DFT results

GFN1-xTB (tight binding) predicts that anatase titanium dioxide (I4_1/amd, No. 141) (-0.75% [001] uniaxial strain) has a lowest optical phonon at the zone centre (negative if imaginary) of -61.09 cm⁻¹.
GLLB-SC gives spinel cadmium indate (+0.8% (001) biaxial strain) a calculated band gap of 2.55 eV.
MACE-MPA-0 (machine-learned potential) gives La2PbHfO6 (P4/mmm) a lowest optical phonon at the zone centre (negative if imaginary) of -244.2 cm⁻¹.
DFT (r2SCAN) gives Fe3CoNi3 intermetallic (Imm2, No. 44) a net moment of 1.73 μB per atom.
PBE+D3(BJ) predicts that indium monosulfide (InS) (R3m, No. 160) has a shear modulus (Hill average) of 16.78 GPa, a Young's modulus (Hill average) of 42.38 GPa, an elastic constant C11 of 75.15 GPa, an elastic constant C12 of 24.77 GPa and an elastic constant C13 of 13.81 GPa.
DFT (PBE) predicts that LaBiAl2O6 (P42/mcm) has an energy of formation of -2.64 eV per atom.
EAM (force field) predicts that TiW3 intermetallic (P2/m, No. 10) (-1.5% [001] uniaxial strain) has a volume of 16.2 Å³ per atom.
vdW-DF-cx predicts that rhombohedral perovskite rubidium germanium iodide (-1.5% (10-10) biaxial strain) (remark: doubtful: the k-mesh, or the interpolation on it, may be too coarse) has an energy relative to the unstrained cell of 1.643 meV/atom.
DFT (PBEsol) predicts that copper diphosphide (CuP2) (P2_1/c, No. 14) has a mean electron mass of 0.66 electron masses.
rev-vdW-DF2 predicts that WMoO6 (Pm) (+1.2% biaxial strain in the (001) plane) has an energy relative to the unstrained cell of 3.135 meV/atom and a mean in-plane stress, positive in tension of 3.367 GPa.
PBE+D3(BJ) predicts that GaInSSe (P-6m2, No. 187) has an energy of formation of -0.55 eV per atom.
MACE-MPA-0 (machine-learned potential) predicts that corundum-type gallium oxide (-0.8% (0001) biaxial strain) has a volume of 9.9 Å³ per atom. In the lab, unstrained Ga2O3 (C2/m) shows a volume of 10.44 Å³/atom (273 K, diffraction).
PET-OMat-S (machine-learned potential) gives the zinc cadmium telluride ZnCdTe2 (P-4m2, No. 115) (+1.2% (001) biaxial strain) an energy relative to the unstrained cell of 1.272 meV/atom and a mean in-plane stress, positive in tension of 0.514 GPa.
DFT (r2SCAN) predicts that ZrMnSn2 intermetallic (Pmm2, No. 25) (ISPIN = 1) (remark: doubtful: it includes the strain energy of another functional's geometry) has an energy relative to the ferromagnetic start of 1434 meV per Mn atom.
DFT (PBE) gives NiAs-type chromium monotelluride (under +2.25% shear between [11-20] and [0001]) a calculated band gap of 0.00 eV. As measured, unstrained CrTe (B8_1 (NiAs type), P63/mmc) has a band gap of 0 eV (metallic, no gap).
HSE06@PBE predicts that an isolated sheet of In4TeSeS2 has a calculated band gap of 2.03 eV.
DFT-LDA gives the titanium cobalt germanide Ti4Co7Ge6 (Im-3m, No. 229) (at a pressure of 6 GPa) a density of states within about 0.4 eV of the Fermi level of 0.644 states/eV per atom.
DFT (PBE) predicts that the gallium aluminum oxide GaAl3O6 (R-3, No. 148) (+2% strain along [11-20], no Poisson relaxation) has a mean electron mass of 0.35 electron masses.
DFT (PBEsol) predicts that GeSi3 (P3m1) (-1.2% biaxial strain in the (0001) plane) has an energy relative to the unstrained cell of 4.066 meV/atom and a mean in-plane stress, positive in tension of -2.691 GPa.
DFT (PBE) predicts that Hf3NbO8 (I-42m) (-1% uniaxial strain along [001]) has a lattice constant a of 5.089 Å, a lattice constant c of 10.32 Å, a density of 9.395 g/cm³, a mean distance to the nearest neighbour of 2.045 Å, a shortest distance from Nb to its first shell of neighbours of 1.994 Å and a longest distance from Nb to its first shell of neighbours of 1.994 Å.
DFT (PBE) gives In4NPAs2 (Pm, No. 6) an energy of formation of -0.05 eV per atom.
DFT (PBE) predicts that Ru2PS2Br (P21) (remark: doubtful: it includes the strain energy of another functional's geometry) has an energy of formation of -0.34 eV per atom.
DFT (PBE) gives the indium aluminum selenide InAlSe2 (Cm, No. 8) (-1% [100] uniaxial strain) a calculated band gap of 1.25 eV.
MACE-MPA-0 (machine-learned potential) predicts that V2SiN2S2 (P-6m2, No. 187) (-2.4% (0001) biaxial strain, out-of-plane dimension fixed) (remark: without LO-TO splitting) has a top optical phonon of 832 cm⁻¹.
rev-vdW-DF2 predicts that WMoSeTe3 (P3m1) has a lattice constant a of 3.477 Å, a lattice constant c of 13.81 Å, a density of 8.516 g/cm³, a mean distance to the nearest neighbour of 2.675 Å, a shortest distance from Se to its first shell of neighbours of 2.569 Å and a longest distance from Se to its first shell of neighbours of 2.569 Å.
DFT (PBEsol) gives Ge4SSe3 (Pmm2, No. 25) (remark: doubtful: it includes the strain energy of another functional's geometry) an energy of formation of -0.22 eV per atom.
PET-OMat-S (machine-learned potential) predicts that Zr4CN2 (I4/mmm) (+1% uniaxial strain along [110]) has an energy relative to the unstrained cell of 1.113 meV/atom and a uniaxial stress, positive in tension of 2.467 GPa.
PET-OMAD-S (machine-learned potential) predicts that GaInAsSb (Pmm2, No. 25) (+1.2% [100] uniaxial strain) has a volume of 28.5 Å³ per atom.
rSCAN gives rhombohedral perovskite potassium niobate (+2% strain along [0001], no Poisson relaxation) a calculated smallest direct gap of 3.887 eV.
DFT (PBEsol) predicts that ZrTiPd2Si4 (Pm) (+3% shear strain between [010] and [001]) has a density of states within about 0.2 eV of the Fermi level of 0.418 states/eV per atom, an energy relative to the unstrained cell of 3.234 meV/atom and a shear stress of 2.288 GPa.
TASK predicts that Zn4Te2SSe (Amm2, No. 38) has a hole mass (harmonic mean over directions) of 0.310 m_e.
SevenNet-0 (machine-learned potential) predicts that cesium copper trichloride (CsCuCl3) (C222_1, No. 20) (+0.5% (001) biaxial strain) has a volume of 29.2 Å³ per atom. Experiment gives unstrained CsCuCl3 (P6122) a volume of 26.94 Å³/atom (diffraction).